Sr$_2$BN$_2$Cl in R-3m, using the Sr$_2$BN$_2$Br cell parameters; HSE06@PBE; calculated smallest direct gap: 3.955 eV
ordered Ga$_{0.5}$Al$_{1.5}$O$_3$ in R3, +1.5% isotropic strain within the (0001) plane; DFT-LDA; lowest optical phonon at the zone centre (negative if imaginary): 216.5 cm⁻¹
CrNO$_4$ in Cmcm; DFT-LDA; density of states within about 0.4 eV of the Fermi level: 0.355 states/eV per atom; spin polarisation near the Fermi level: 65.61 %; largest spin moment on one atom: 0.955 μB
ilmenite-type LiNbO3 in R-3; GGA-PBE; volume: 11.5 Å³/atom [experimental value: volume = 11.26 Å³/atom (diffraction)]
NiAgSn$_8$ in C222; r²SCAN; volume: 24.2 Å³/atom
WSSe in Pm, under biaxial strain of -3.6% in the (001) plane, other dimensions fixed; PET-MAD-S 1.6+D3(BJ) (machine-learned potential); energy relative to the unstrained cell: 44.39 meV/atom; mean in-plane stress, positive in tension: -10.60 GPa
SbOCl$_3$ in P4$_2$/mnm, under an applied pressure of 1.5 GPa; PET-MAD-S 1.6+D3(BJ) (machine-learned potential); volume: 21.3 Å³/atom
Ge$_5$Si$_7$ in Pmm2; AM05 (remark: doubtful); electron effective mass: 0.28 m_e